formula & space group & case & theory & remark & result & expt. \\
\hline
Pb$_2$SeTe & - & 2D sheet, on the lattice of Sn2SeTe & GW (G0W0@r²SCAN) & - & theoretical energy gap 1.51 eV & - \\
Hf$_2$Co$_6$C & Fm-3m & spins alternating (111) planes & r²SCAN & - & DOS within ~0.2 eV of E$_F$ 0.573 states/eV per atom; largest on-site spin moment 0.464 Bohr magnetons & - \\
VHf$_2$SSe$_5$ & Cm & - & rev-vdW-DF2 & - & mass per unit volume 6.802 g/cm³; avg. NN distance r$_{NN}$ 2.553 Å; lattice parameter a 13.69 Å; lattice parameter b 3.598 Å; c 8.652 Å; ∠(a, c) of the conventional cell 106.9 degrees & - \\
Sc$_2$Ti$_2$O$_7$ & Fd-3m & at 16 GPa & HSE06 & - & theoretical energy gap 3.99 eV & - \\
Fe3Sn & P63/mmc & -0.5% biaxial strain in the (10-10) plane & PBEsol & - & V/N 13.1 Å³/atom & unstrained Fe3Sn (P63/mmc): volume = 13.98 Å³/atom (diffraction) \\
ScPt5Sb & P4/mmm & - & HISS & without LO-TO splitting & highest optical phonon frequency at Γ 265 cm-1 & - \\
SrCaS$_2$O$_8$ & R-3 & -1.6% uniaxial strain along [0001] & WC & - & m$_h$* (harmonic average over directions) 2.938 m_0 & - \\
In3Ga3P2As4 & P3m1 & +2.4% biaxial strain in the (11-20) plane & PBEsol & - & V/N 25.3 Å³/atom & - \\
RbBrCl2 & R-3m & +1% biaxial strain in the (0001) plane & LDA & - & V/N 27.7 Å³/atom & - \\
MnAl$_2$Ga & P6$_3$/mmc & spins 90° spiral & PBEsol & - & DOS within ~0.4 eV of E$_F$ 0.766 states/eV per atom; largest on-site spin moment 1.236 Bohr magnetons; E − E(FM start) 11.39 meV per Mn atom & - \\
TiCo$_6$Ge$_5$ & Cmmm & - & HSEsol & - & DOS within ~0.4 eV of E$_F$ 0.189 states/eV per atom; spin polarisation in the vicinity of the Fermi level 65.53 %; largest on-site spin moment 1.267 Bohr magnetons & - \\
Ti$_2$N$_2$Se & P-3m1 & - & LDA & - & DOS within ~0.2 eV of E$_F$ 0.164 states/eV per atom & - \\
MnMoRh2 & P4/mmm & - & SevenNet-l3i5 (machine-learned potential) & not the ground state & K$_0$ 179 GPa & - \\
SnTaVS$_6$ & P-31c & - & HSE06+D3(BJ) & - & largest on-site spin moment 1.807 Bohr magnetons & - \\
Sc$_8$SnPb$_3$N$_2$ & Amm2 & - & PET-OMat-S (machine-learned potential) & without LO-TO splitting & highest optical phonon frequency at Γ 481 cm-1 & - \\
Hf3SnS7Se & P3m1 & - & rev-vdW-DF2 & - & K$_0$ 37 GPa & - \\
tetragonal InTe & I4/mcm & +2.4% uniaxial strain along [001], other dimensions held & PBEsol & - & optical reflectance for 589 nm light 52.41 %; index of refraction n for 589 nm light 5.290; optical constant k at λ = 589 nm 2.212; index of refraction n for 193 nm light 0.892; optical constant k at λ = 193 nm 2.082 & - \\
high-temperature barium metasilicate & - & - & HSE06 & - & onset energy of strong light absorption (abs. coeff. 10/μm) 7.537 eV; optical reflectance for 589 nm light 6.286 %; index of refraction n for 589 nm light 1.669; optical constant k at λ = 589 nm 0.000; index of refraction n for 193 nm light 1.889; optical constant k at λ = 193 nm 0.000 & refractive index = 1.67 \\
AuRhSe$_2$ & P6$_3$/mmc & +2.25% shear strain between [0001] and [11-20] & LC-ωPBE & - & theoretical energy gap 5.06 eV & - \\
HfAl$_2$F$_8$ & C2/m & +2% biaxial strain in the (010) plane & HSE06 & doubtful & average electron effective mass 6.62 m_0 & - \\
Cd$_2$Hg$_3$S$_2$Se$_3$ & Cm & -3.6% biaxial strain in the (100) plane & r²SCAN & - & lattice parameter a 14.34 Å; lattice parameter b 4.142 Å; c 10.13 Å; mass per unit volume 6.931 g/cm³; avg. NN distance r$_{NN}$ 2.569 Å; longest S–X distance (X = first-shell neighbor) 2.587 Å & - \\
Ta4Pd & I4/m & - & EAM (force field) & - & VRH shear modulus G 60.03 GPa; E$_{VRH}$ 161.8 GPa; elastic tensor component C$_{11}$ 256.8 GPa; elastic tensor component C$_{12}$ 123.8 GPa; elastic tensor component C$_{13}$ 151.3 GPa; elastic tensor component C$_{33}$ 222.7 GPa & - \\
Co$_2$S & Cmcm & - & rev-vdW-DF2 & - & formation energy -0.28 eV per atom & - \\
Pt$_2$CuAl & P2/m & +2% uniaxial strain along [001], other dimensions held & r²SCAN & - & DOS within ~0.2 eV of E$_F$ 0.456 states/eV per atom; mean carrier speed at the Fermi energy 5.421 10⁵ m/s; axial stress under uniaxial loading (tensile positive) 4.987 GPa & - \\